compound	symmetry	lab value	method	remark	top zone-centre optical mode [cm-1]
Ca1 O6 Ru2	Pnma, No. 62	-	r²SCAN	without LO-TO splitting	758
Bi1 Ga1 S5 Sr2	Cmc21, No. 36	-	r²SCAN+rVV10	without LO-TO splitting	392
Cr1 Mg1 S4 Y1	Imma, No. 74	-	r²SCAN	without LO-TO splitting	375
Ge1 Mg2 N4 Sn1	Pmn21, No. 31	-	r²SCAN	without LO-TO splitting	729
NiTi2O2(PO4)2	P21/c	-	r²SCAN+U	without LO-TO splitting	1147
Li5 O5 Ta1	C2/c, No. 15	-	r²SCAN	without LO-TO splitting	832
Ba3LuRu2O9	P63/mmc	-	r²SCAN	without LO-TO splitting	785
Cu1 In1 Mg2 S4	I-42m, No. 121	-	r²SCAN	without LO-TO splitting	355
H3 K1 N1 O3 P1	P21/c, No. 14	-	r²SCAN	without LO-TO splitting	3089
Be2 Cu1 Ga1 S4	I-42m, No. 121	-	r²SCAN	without LO-TO splitting	558
Bi1 Cu2 La1 O2 Te2	P4mm, No. 99	-	r²SCAN	without LO-TO splitting	396
In1 O6 Pt1 Sr2	P21/c, No. 14	-	r²SCAN	without LO-TO splitting	705
Tl3ThF7	Cmcm	-	r²SCAN	without LO-TO splitting	473
K1 La1 O2	R-3m, No. 166	-	r²SCAN	without LO-TO splitting	419
paraelectric Sn2P2S6	-	-	r²SCAN	without LO-TO splitting	583
Hf1 O4 Sn1	Cmmm, No. 65	-	r²SCAN	without LO-TO splitting	778
Br5 K1 Pb2	I4/mcm, No. 140	-	r²SCAN+rVV10	without LO-TO splitting	148
Ba2CaIrO6	Fm-3m	-	PBEsol+U	has imaginary modes; without LO-TO splitting	771
LuY3O6	C2	-	r²SCAN	without LO-TO splitting	598
Ni5(SeO3)4Br2	P-1	-	r²SCAN+U	without LO-TO splitting	837
AgVP2Se6	P1	AgVP2Se6 (C2): highest zone-centre phonon 511 cm⁻¹ (295 K, Raman scattering)	r²SCAN+rVV10	without LO-TO splitting	498
O6 Pt1 Sr3	R-3, No. 148	-	r²SCAN	without LO-TO splitting	649
hexagonal LiZnSb	P63mc, No. 186	-	r²SCAN	without LO-TO splitting	262
Ba1 Mo2 O16 P4	P21/c, No. 14	-	r²SCAN+U	without LO-TO splitting	1240
Ge1 O5 Y2	Pnma, No. 62	-	r²SCAN	without LO-TO splitting	826
Rb2(OH)Br	P21/m	-	r²SCAN+rVV10	without LO-TO splitting	3751
Y10Mn13C18	I-43m	-	r²SCAN	without LO-TO splitting	1190
Ga4 Pt13 Y6	Im-3m, No. 229	-	r²SCAN	without LO-TO splitting	236
C2H3ClCuN	Pnma, No. 62	-	r²SCAN+rVV10	has imaginary modes; without LO-TO splitting	3123
Ga1 O1	Immm, No. 71	-	r²SCAN	without LO-TO splitting	584
Ca1 Fe1 La2 O6	C2/m, No. 12	-	r²SCAN+U	without LO-TO splitting	659
Al4 As4 Se1 Zn1	R3m, No. 160	-	r²SCAN	without LO-TO splitting	391